- rhombohedral IrBa (space group R-3m, no. 166): vdW-DF density of states within about 0.2 eV of the Fermi level 1.450 states/eV per atom, mean Fermi velocity 2.560 10⁵ m/s, largest spin moment on one atom 0.000 μB
- trigonal WAl₂O₆ (space group P-31m, no. 162): PET-OMat-S (machine-learned potential) bulk modulus 239 GPa
- PtIn2 (space group Fm-3m): PET-OMAD-S (machine-learned potential) shear modulus (Hill average) 26.67 GPa, Young's modulus (Hill average) 73.39 GPa, elastic constant C11 131.5 GPa, elastic constant C12 82.11 GPa, elastic constant C44 28.08 GPa, highest zone-centre vibration of the computed cell 164.4 cm⁻¹
- cubic Al₂PdPt (space group Fm-3m, no. 225): WC theoretical band gap 0.0 eV
- hexagonal SnZr₆Ag (space group P-6m2, no. 187): r²SCAN formation energy -0.2 eV per atom
- tetragonal ordered PbS₀.₅Te₀.₅ (space group I-42d, no. 122): DD-r2SCANH theoretical band gap 1.3 eV
- Ag2GeTe3 (space group Imm2), on the lattice of Ag2SiTe3: HISS theoretical band gap 0.0 eV [experimental value: unstrained Ag2GeTe3 (phase not stated): band gap = 0.25 eV (electrical)]
- trigonal Al₆N₅As (space group P31m, no. 157): HSE (remark: doubtful) hole mass (harmonic mean over directions) 1.588 m_e
- orthorhombic Ag₂O₃ (space group Fdd2, no. 43), +1.5% axial strain in the [001] direction: AM05 energy relative to the unstrained cell 0.141 meV/atom, uniaxial stress, positive in tension 0.459 GPa
- monoclinic ScLiK₂I₃Br₃ (space group Cm, no. 8): r2SCAN50 theoretical band gap 6.4 eV
- monoclinic Sr₂Ca₂Mg₂P₂BiSb (space group Cm, no. 8): GGA-PBEsol volume 28 Å³ per atom
- spinel Si₃N₄, +2.4% axial strain in the [001] direction: MS0 volume 8 Å³ per atom [experimental value: unstrained Si3N4 (P63/m): volume = 10.39 Å³/atom (200 K, diffraction)]